Simulation summary

r2SCAN+rVV10 predicts that LiCdI₃ in P3m1, no. 156 has a calculated minimum vertical gap of the isolated monolayer minus its band gap of 0.24 eV, a monolayer ionization potential of 6.42 eV, a vacuum level difference across the freestanding monolayer of 1.57 eV, a calculated band gap shift of the free-standing single layer relative to the bulk of -0.28 eV and a net magnetic moment per unit area of a freestanding monolayer of 0 μB per nm². rev-vdW-DF2 predicts that Ti₂Cl in P-3m1, no. 164 has a magnetic moment per atom of 0.0 μB/atom. r²SCAN predicts that Rb2Pt in P63/mmc has a ρ of 6.01 g cm⁻³, a decomposition energy (negative if stable) of 143 meV atom⁻¹ and an energy of cohesion of 2.39 eV/atom. r²SCAN gives HgAu₂Se₂ in Cmce, no. 64 a ρ of 9.10 g cm⁻³, a decomposition energy (negative if stable) of -2 meV atom⁻¹ and an energy of cohesion of 2.63 eV/atom. r2SCAN+U+rVV10 gives CrCl₂ in C2/m, no. 12 a ρ of 2.99 g cm⁻³. When CrCl2 (Pnnm) is measured, the density is 2.9 g/cm³ (298 K). r²SCAN gives Na3CuFe2O6 in C2 a calculated band gap of 0.8 eV. r²SCAN gives WMnSi in Cmcm, no. 63 a magnetic moment per atom of 0.0 μB/atom. r²SCAN predicts that Li₂La₃O(BO₃)₃ in Cm, no. 8 has a ρ of 4.41 g cm⁻³, a decomposition energy (negative if stable) of 89 meV atom⁻¹ and an energy of cohesion of 6.49 eV/atom. HSE predicts that RbAcW2O8 in I-4 has a formation energy of -2.6 eV/atom. r2SCAN+rVV10 gives CsMoCl₃ in P-6m2, no. 187 a ρ of 4.22 g cm⁻³, a decomposition energy (negative if stable) of 200 meV atom⁻¹ and an energy of cohesion of 3.62 eV/atom. r²SCAN predicts that K2MnBH6 in P-3m1 has a V/N of 11 Å³ per atom. r2SCAN+rVV10 gives CuSi2O5 in Imm2 a largest site-resolved magnetic moment of 0.69 μ_B, a magnetization of 0.00 T and an energy advantage of parallel spin alignment over the best alternative arrangement of -3 meV per magnetic atom. r2SCAN+rVV10 gives TaTe₂ in Pmma, no. 51 (no spin) a formation energy of -0.4 eV/atom. r²SCAN predicts that L12 MgAl₃ (no spin) has a calculated band gap of 0.0 eV. r²SCAN predicts that YRh₂SnSi in P4/nmm, no. 129 has a formation energy of -1.0 eV/atom. HSE predicts that B2 CsF has a calculated band gap of 8.0 eV. In experiments on CsF (Fm-3m), the band gap is 9.9 eV.